- PrCeN2 (R-3m, #166): DFT (r2SCAN) volume 16.9 A^3/atom
- Pm6TeO12 (R-3, #148): DFT (r2SCAN) volume 14.9 A^3/atom
- GaY3Te6 (Cmc21, #36): r2SCAN+rVV10 volume 32.1 A^3/atom
- In2Au (P21/m, #11): DFT (r2SCAN) volume 22.5 A^3/atom; vs experiment: In2Au (Fm-3m): volume 22.91 Å³/atom (diffraction)
- AcCsSiSe4 (P21/m, #11): r2SCAN+rVV10 volume 32.0 A^3/atom
- titanium phosphate dihydrogen phosphate (P21/c, #14): r2SCAN+rVV10 volume 11.5 A^3/atom
- Co2Ti3Zr4 (C2/m, #12): DFT (r2SCAN) volume 18.6 A^3/atom
- In3BiSe6 (P21/m, #11): r2SCAN+rVV10 volume 26.7 A^3/atom
- AcTl5Te4 (C2/m, #12): r2SCAN+rVV10 volume 36.0 A^3/atom
- C12H12N4O7 (P21, #4): r2SCAN+rVV10 volume 9.2 A^3/atom
- MnMg5S6 (C2/m, #12): DFT (r2SCAN) volume 17.6 A^3/atom
- Ti3U2Si4 (P21/c, #14): DFT (r2SCAN) volume 17.7 A^3/atom; vs experiment: volume 17.27 Å³/atom (diffraction)
- Sr2DySbO6 (P21/c): DFT (r2SCAN) volume 14.1 A^3/atom
- FrHgI3 (C2/m): r2SCAN+rVV10 volume 45.8 A^3/atom
- SnCaNa2Te4 (P2/m, #10): r2SCAN+rVV10 volume 30.9 A^3/atom
- vanadium(IV) chloride (P-1, #2): r2SCAN+U+rVV10 volume 27.9 A^3/atom
- CoNi5Rh2 (I4/mmm): DFT (r2SCAN) volume 11.6 A^3/atom
- CuNaRbBr4 (P-1, #2): r2SCAN+rVV10 volume 29.7 A^3/atom
- WNiRh2 (Pmmn): DFT (r2SCAN) volume 13.3 A^3/atom
- NbTa2Hf (Immm, #71): DFT (r2SCAN) volume 18.9 A^3/atom
- Ca3Tl2Br8 (C2/m, #12): r2SCAN+rVV10 volume 36.1 A^3/atom
- MgGa (Cmcm): DFT (r2SCAN) volume 19.8 A^3/atom; vs experiment: MgGa (I41/a): volume 19.16 Å³/atom (diffraction)
- C28H14I2N4S12 (P-1, #2): r2SCAN+rVV10 volume 13.7 A^3/atom
- Ac2Te2S (Cmc21, #36): r2SCAN+rVV10 volume 36.4 A^3/atom
- Pt6Rh2Co (C2/m, #12): DFT (r2SCAN) volume 14.7 A^3/atom
- VNd3O4Se3 (Pm, #6): DFT (r2SCAN) volume 19.3 A^3/atom
- InRhHf (P-62m, #189): DFT (r2SCAN) volume 18.4 A^3/atom
- Au2CeNaP2 (P-3m1, #164): DFT (r2SCAN) volume 21.1 A^3/atom
- LaY2Pt4 (Immm): DFT (r2SCAN) volume 22.5 A^3/atom
- LiRaH3 (Pm-3m): DFT (r2SCAN) volume 13.9 A^3/atom
- Sc2Ag3Zn4 (P-3m1): DFT (r2SCAN) volume 16.6 A^3/atom
- Nb3Ba5O3F20 (P63/m, #176): DFT (r2SCAN) volume 15.5 A^3/atom